Simulation summary

Task: estimate the r2SCAN+rVV10 result for La5Y3Sb8 [R-3m].
Answer: shortest Y–Sb bond length 3.14 Å and shortest La–Sb bond length 3.20 Å

Task: estimate the r2SCAN result for ZrNbB2 [Amm2].
Answer: second-order elastic constant C44 182 GPa, second-order elastic constant C55 185 GPa and second-order elastic constant C66 220 GPa

Task: estimate the GW (G0W0@r2SCAN) result for barium molybdate(VI) [I41/amd].
Answer: theoretical bandgap energy 6.6 eV
In experiments on BaMoO4 (I41/a), the band gap is 4.43 eV (Urbach fit of absorption edge).

Q: What does r2SCAN give for Hf3Pt5 [P4/mmm]?
A: The unscreened free-carrier plasma energy ħω_p is 4.73 eV, the minimum unscreened plasma energy over polarizations is 3.83 eV, the lowest plasmon energy is 12.10 eV, the solar absorptance of an opaque sample is 51 %, the daylight transmission at 10 nm thickness is 38 % and the hyperbolic bandwidth is 0.00 eV.